Simulation summary

crystal & space group & system & method & remark & result & experiment \\
\hline
BeNa$_2$O$_2$ & I4/mmm & - & DFT (PBE) & doubtful & m$_h$* (harmonic average over directions) 2.191 m₀ & - \\
Mo$_2$CGe & P6$_3$/mmc & - & DFT (PBEsol) & - & density of electronic states g(E) within roughly 0.2 eV on either side of the Fermi level 0.556 states/eV per atom & - \\
Ag & Fm$\bar{3}$m & (001) biaxial strain, ε = +1.5% & DFT (PBEsol) & doubtful: the k-mesh, or the interpolation on it, may be too coarse & strain-induced change in total energy 0.115 meV per atom; mean in-plane stress (negative in compression) 0.584 GPa & - \\
La$_2$O$_2$Te & I4/mmm & (001) plane strained biaxially by +4.5%, remaining dimensions unchanged & PET-OMAD-S (machine-learned potential) & - & strain-induced change in total energy 38.07 meV per atom; mean in-plane stress (negative in compression) 5.824 GPa & - \\
rocksalt ZrN & Fm$\bar{3}$m & - & DFT (PBEsol) & - & compression modulus 270 GPa & bulk modulus = 248 GPa \\
SbCuS$_2$ & P3m1 & - & PET-MAD-S 1.6 (machine-learned potential) & - & elastic stiffness constant C$_{44}$ 21.33 GPa; Poisson's ratio (Voigt–Reuss–Hill average) 0.348; longitudinal sound speed in the polycrystalline material 4.540 km/s; isotropic aggregate V$_S$ 2.192 km/s; Θ$_D$ (elastic) 267.9 K & SbCuS2 (Pnma): longitudinal speed of sound = 3.13 km/s (single crystal, ultrasound) \\
BaAlGeH & P3m1 & - & HSE06 hybrid DFT & - & calculated minimum direct band gap 1.732 eV & - \\
body-centered cubic Sn & - & - & PBEsol+SOC & - & density of electronic states g(E) within roughly 0.2 eV on either side of the Fermi level 0.588 states/eV per atom; avg. Fermi velocity v$_F$ 14.35 10⁵ m/s & - \\
YCsTe$_2$ & R$\bar{3}$m & - & DFT-LDA & - & calculated electronic band gap 0.96 eV & - \\
NiAgRu2 & P4/mmm & - & DFT-LDA & - & volume 13.1 A^3/atom & - \\
TiP-type ZrAs & P6$_3$/mmc & (0001) biaxial strain, ε = +1% & r2SCAN meta-GGA & - & density of electronic states g(E) within roughly 0.2 eV on either side of the Fermi level 0.337 states/eV per atom; strain-induced change in total energy 2.413 meV per atom; mean in-plane stress (negative in compression) 1.852 GPa & - \\
CdCl2-type CdBr2 & R-3m & +2.4% biaxial strain in the (0001) plane & rev-vdW-DF2 & - & strain perpendicular to the (0001) plane -2.054 % & - \\